DFT results

Crystal, Space group, Case, Theory, Remark, Result, experimental value
monoclinic titanium gallium sulfide (Ti4Ga2S), "C2/m, no. 12", -, PET-OMat-S (machine-learned potential), without LO-TO splitting, ω_max(Γ) 435 1/cm, -
GaBN2, Aem2, at 4 GPa, GW (G0W0 from PBE), -, theoretical E_g (direct) 4.340 eV, -
WMoS2Se2, P-6m2, -, rev-vdW-DF2, -, hole conductivity effective mass (directional harmonic mean) 0.822 m0, -
cubic BaSrZrTiO6, "F-43m, no. 216", -, rigid-ion Morse (force field), -, V/N 13 Å3/atom, -
tetragonal Tl2Ag2SeS, "I-4m2, no. 119", -, r²SCAN, -, theoretical band-gap energy 0.7 eV, -
monoclinic Cd5ZnS4TeSe, "Pm, no. 6", -, HSE, -, theoretical band-gap energy 1.3 eV, -
tetragonal InTe, I4/mcm, +1.6% uniaxial strain along [001], PET-OMat-S (machine-learned potential), -, strain-induced change in total energy 1.029 meV/atom; uniaxial tensile stress (negative in compression) 0.605 GPa, -
tetragonal Ti4NbGa3 intermetallic, "I4/mmm, no. 139", -, MACE-MPA-0 (machine-learned potential), -, Hill-averaged shear modulus G_H 38.79 GPa; isotropic Young's modulus in the Voigt–Reuss–Hill (VRH) scheme 105.8 GPa; C11 190.7 GPa; C12 66.47 GPa; C13 126.5 GPa; C33 147.0 GPa, -
triclinic calcium lead oxide (CaPb2O5), "P-1, no. 2", -, HSE, -, theoretical E_g (direct) 1.678 eV; hole conductivity effective mass (directional harmonic mean) 1.499 m0; median optical excitation energy 6.239 eV, -
trigonal Ba2SrZr2SnO9, "P-3m1, no. 164", -, SCAN, -, hole conductivity effective mass (directional harmonic mean) 1.224 m0, -
monoclinic C6H8N2O2, "P2_1/c, no. 14", -, PET-OMat-S+D3(BJ) (machine-learned potential), doubtful: it relaxed to a cell whose proportions differ from the given one's by over 8%, V/N 9 Å3/atom, "volume 8.64 Å³/atom (173 K, diffraction)"
tetragonal Ba2LiAg3Sn4 intermetallic, "P-4m2, no. 115", -, GGA-PBEsol, -, E_f -0.5 eV per atom, -
monoclinic WMoP2As2, "Cm, no. 8", (010) in-plane biaxial strain of +2.25%, GGA-PBEsol, -, average DOS within approximately ±0.2 eV of the Fermi level 0.184 states/eV per atom; strain-induced change in total energy 17.16 meV/atom; avg. in-plane stress (+ = tension) 7.642 GPa, -
monoclinic chromium bismuth telluride (CrBi4Te7), "C2/m, no. 12", (010) in-plane biaxial strain of +0.8%, GGA-PBEsol, -, lattice parameter a 14.14 Å; unit cell dimension b 4.286 Å; c-axis lattice parameter 13.16 Å; mass density 7.662 g/cm³; ⟨d_NN⟩ 2.935 Å; shortest Te nearest-neighbour distance 2.705 Å, -
TiMnCoGa, F-43m, -2.4% biaxial strain in the (001) plane, PBEsol+SOC, -, magnetic moment 0.2 μ_B/atom, -
orthorhombic cesium bismuth oxide (Cs3BiO4), "Imm2, no. 44", -, HSE, -, theoretical E_g (direct) 3.717 eV, -
orthorhombic TaZr2Ru4Ge2Si2, "Immm, no. 71", -, GGA-PBEsol, -, E_f -0.6 eV per atom, -
La5Ge4, C2/m, -, r²SCAN, -, average distance from the Ge site to its first coordination shell 2.823 Å, -
Mn2Co3NiAu2N, Fmm2, -1.5% biaxial strain in the (001) plane, GGA-PBEsol, -, average DOS within approximately ±0.2 eV of the Fermi level 0.708 states/eV per atom; spin polarisation of the electronic states near the Fermi level -23.91 %; largest atomic spin magnetic moment 2.645 μB; strain-induced change in total energy 5.116 meV/atom; avg. in-plane stress (+ = tension) -4.927 GPa, -
orthorhombic Y8P4TeSe3, "Imm2, no. 44", at a pressure of 2 GPa, SCAN, -, average DOS within approximately ±0.4 eV of the Fermi level 0.347 states/eV per atom, -
Co2AuCu2In, P3m1, at 16 GPa, LDA, -, average DOS within approximately ±0.2 eV of the Fermi level 1.059 states/eV per atom; spin polarisation of the electronic states near the Fermi level -48.42 %; largest atomic spin magnetic moment 0.696 μB, -
monoclinic magnesium cadmium mercury telluride (Mg2Cd2HgTe5), "Cm, no. 8", "(001)-plane biaxial strain: +2%, cell clamped out of plane", TPSS, -, theoretical E_g (direct) 1.030 eV, -
monoclinic strontium cadmium fluoride (SrCd2F6), "C2/m, no. 12", -, r²SCAN, -, V/N 17 Å3/atom, -
trigonal MgCd3SeTe3, "P3m1, no. 156", -, r²SCAN, -, hole conductivity effective mass (directional harmonic mean) 0.314 m0; median optical excitation energy 4.928 eV, -